{"formula": "Cd1 Hg1 Te4 Zn2", "sg": "P-42m, #111", "xc": "PET-OMat-S (machine-learned potential)", "remark": "without LO-TO splitting", "highest optical phonon frequency at Γ [cm^-1]": 161}
{"formula": "zinc-blende InP", "sg": "F-43m, #216", "measured": "highest zone-centre phonon 306.9 cm⁻¹ (zinc blende (B3), confocal micro-Raman)", "xc": "DFT (r2SCAN)", "remark": "without LO-TO splitting", "highest optical phonon frequency at Γ [cm^-1]": 295}
{"formula": "cubic SrF2", "sg": "Fm-3m, #225", "measured": "highest zone-centre phonon 383 cm⁻¹ (fluorite, 300 K)", "xc": "PET-OMat-S (machine-learned potential)", "remark": "without LO-TO splitting", "highest optical phonon frequency at Γ [cm^-1]": 271}
{"formula": "hexagonal WSi2", "measured": "WSi2 (I4/mmm): highest zone-centre phonon 450 cm⁻¹ (film, Raman scattering)", "xc": "PET-OMat-S+D3(BJ) (machine-learned potential)", "remark": "without LO-TO splitting", "highest optical phonon frequency at Γ [cm^-1]": 435}
{"formula": "chalcopyrite AgInS2", "sg": "I-42d, #122", "case": "-3% (110) biaxial strain", "xc": "optB88-vdW", "remark": "without LO-TO splitting", "highest optical phonon frequency at Γ [cm^-1]": 314}
{"formula": "F4 Mg1 Sr1", "sg": "R-3m, #166", "xc": "DFT (PBEsol)", "remark": "without LO-TO splitting", "highest optical phonon frequency at Γ [cm^-1]": 389}
{"formula": "Hg1 Se1 Te1 Zn1", "sg": "P3m1, #156", "case": "+1.5% (11-20) biaxial strain", "xc": "DFT (PBEsol)", "remark": "without LO-TO splitting", "highest optical phonon frequency at Γ [cm^-1]": 197}
{"formula": "Al2 As5 B2 In4 Sb3", "sg": "Pm, #6", "xc": "PET-OMAD-S+D3(BJ) (machine-learned potential)", "remark": "without LO-TO splitting", "highest optical phonon frequency at Γ [cm^-1]": 579}